Simulation summary

With PBE+U, we obtain for trigonal Ba3Sr2Mn5O14 (space group P-3m1) a formation energy from the elements of -2.46 eV per atom.
With GGA-PBEsol, we obtain for hexagonal LiFeN (space group P6_3mc) (-1.5% axial strain in the [0001] direction) a volume per atom of 10.3 A^3/atom.
With MACE-MPA-0+D3(BJ) (machine-learned potential), we obtain for monoclinic Ga3Al3As5Sb (space group Cm) a volume per atom of 23.7 A^3/atom.
Calculations on AgCuSn (space group I4/mmm) with PET-OMAD-S (machine-learned potential) yield a VRH shear modulus G of 9.87 GPa, an isotropic Young's modulus in the Voigt–Reuss–Hill (VRH) scheme of 28.53 GPa, an elastic tensor component C11 of 116.3 GPa, an elastic tensor component C12 of 61.06 GPa, an elastic tensor component C13 of 73.21 GPa and an elastic tensor component C33 of 154.4 GPa.
With SevenNet-l3i5 (machine-learned potential), we obtain for rhombohedral Sn7Si9 (space group R3m) (-4.5% biaxial (0001) strain at constant perpendicular cell length) a strain energy per atom of 47.54 meV/atom and an average in-plane stress (σxx + σyy)/2 (tensile > 0) of -7.005 GPa.
With GGA-PBE, we obtain for orthorhombic TaNbN2 (space group Amm2) (+1% axial strain in the [100] direction) a density of electronic states g(E) within roughly 0.4 eV on either side of the Fermi level of 0.181 states/eV per atom, a strain energy per atom of 1.733 meV/atom and a uniaxial normal stress (compression negative) of 5.558 GPa.
Calculations on trigonal GaAlSb2 (space group P3m1) (+1.5% axial strain in the [1-100] direction) with GW (G₀W₀@PBE) yield a calculated Eg of 0.69 eV.
With GGA-PBE, we obtain for TaTiRe2 (space group P2/m) (-1% biaxial strain in the (001) plane) a density of electronic states g(E) within roughly 0.2 eV on either side of the Fermi level of 0.504 states/eV per atom, a strain energy per atom of 3.989 meV/atom and an average in-plane stress (σxx + σyy)/2 (tensile > 0) of -3.997 GPa.
Calculations on cubic In2O (space group Pn-3m) with revPBE yield a volume per atom of 23.4 A^3/atom.
Calculations on hexagonal CuIn2SnO6 (space group P-6m2) (-0.5% isotropic strain within the (0001) plane) with r²SCAN yield an εzz (z normal to the (0001) plane) of 0.532 %.
Calculations on trigonal InGaS2 (space group P-3m1) with PBE+D3(BJ) yield a calculated Eg (direct) of 1.011 eV.
With GGA-PBEsol, we obtain for LaBiAl2O6 (space group R32) a calculated Eg of 2.57 eV.
With PBE+U, we obtain for Na3CoNiO4 (space group Cmcm) a largest local spin magnetic moment μ_spin of 1.790 μB.
With PBE0, we obtain for tetragonal Ca3Ti2SnO9 (space group P4/mmm) (lattice fixed to that of Pb3Ti2SnO9) a calculated Eg of 3.90 eV.
With GGA-PBE, we obtain for L12 Pt3Fe (space group Pm-3m) (remark: not the ground state) a B0 of 228 GPa.
With GGA-PBE, we obtain for cubic NaTaO3 (space group Pm-3m) a volumetric mass density of 6.638 g/cc, an average distance from each atom to its closest neighbor of 2.155 Å, an a-axis length of 3.979 Å and a mean bond length between the Na site and its 12 nearest neighbours of 2.814 Å. Experimentally, NaTaO3 (Pm-3m) has a = 3.929 Å (cubic perovskite). Experimentally, NaTaO3 (perovskite type, Pnma) has a density of 7.119 g/cm³ (X-ray cell volume).
Calculations on orthorhombic Ti2GaAl (space group Cmmm) (-0.75% isotropic strain within the (100) plane) with GGA-PBE yield a density of electronic states g(E) within roughly 0.2 eV on either side of the Fermi level of 0.824 states/eV per atom, a ⟨vF⟩ of 3.291 10⁵ m/s, a strain energy per atom of 1.343 meV/atom and an average in-plane stress (σxx + σyy)/2 (tensile > 0) of -1.668 GPa.
Calculations on tetragonal Nb2CoCu (space group P4/mmm) with AM05 yield a total magnetic moment per atom of 0.39 Bohr magnetons per atom.
With GFN1-xTB (tight binding), we obtain for trigonal W4SSe7 (space group P3m1) (+2.4% isotropic strain within the (0001) plane) an electron band mass of 0.61 m0.
Calculations on smithsonite (ZnCO3) (space group R-3c) with GLLB-SC yield a harmonic mean of the directional hole effective masses of 2.108 m0.
Calculations on Ta3CrVC5 (space group R3m) with PET-OMat-S (machine-learned potential) yield a volume per atom of 10.3 A^3/atom.
With rev-vdW-DF2, we obtain for monoclinic In3Ga3S2Se4 (space group Cm) (-3% axial strain in the [100] direction) a volume per atom of 25.9 A^3/atom.
With GGA-PBE, we obtain for trigonal SiGe (space group P3m1) (+1.6% isotropic strain within the (0001) plane) a lowest optical-branch frequency at the BZ center (negative for an imaginary mode) of 55.29 1/cm.
Calculations on VSnSe4 (space group P-3m1) (spins alternating (0001) planes) with PBE+D3(BJ) yield an a-axis length of 3.651 Å, a c of 11.63 Å, a volumetric mass density of 6.005 g/cc and an average distance from each atom to its closest neighbor of 2.614 Å.
With GGA-PBE, we obtain for rhombohedral CuGaC2O6 (space group R-3) a volume per atom of 9.9 A^3/atom.
Calculations on rhombohedral NaYbS2 (space group R-3m) with GGA-PBE yield a volumetric mass density of 4.885 g/cc, an average distance from each atom to its closest neighbor of 2.759 Å, an a-axis length of 3.914 Å, a c of 20.00 Å and a mean bond length between the S site and its 6 nearest neighbours of 2.812 Å. As measured, NaYbS2 (R-3m) has a = 3.895, c = 19.831 Å (rhombohedral alpha-NaFeO2 delafossite, hexagonal setting, X-ray diffraction).
With PW91, we obtain for Pd2AlSi2 (space group P-3m1) a volume per atom of 16.0 A^3/atom.
With LAK, we obtain for tetragonal BeSeO4 (space group I-4) (remark: doubtful) a harmonic mean of the directional hole effective masses of 2.650 m0.
With SevenNet-l3i5 (machine-learned potential), we obtain for tetragonal Ge5OSe4 (space group I4/mmm) a formation energy from the elements of -0.21 eV per atom.
With GGA-PBE, we obtain for monoclinic TaNbO5 (space group P2_1/m) (-0.8% isotropic strain within the (001) plane) a distance from niobium to the furthest atom in its first coordination sphere of 2.240 Å and an εzz (z normal to the (001) plane) of 0.682 %.
Calculations on trigonal Cu2InGaO4 (space group P-3m1) with WC yield a VRH shear modulus G of 38.50 GPa, an isotropic Young's modulus in the Voigt–Reuss–Hill (VRH) scheme of 106.1 GPa, an elastic tensor component C11 of 188.0 GPa, an elastic tensor component C12 of 87.22 GPa and an elastic tensor component C13 of 110.1 GPa.
With PET-OMat-S (machine-learned potential), we obtain for tetragonal Zr2GeSiO8 (space group I-4) (+3% biaxial (110) strain at constant perpendicular cell length) a strain energy per atom of 25.13 meV/atom and an average in-plane stress (σxx + σyy)/2 (tensile > 0) of 11.83 GPa.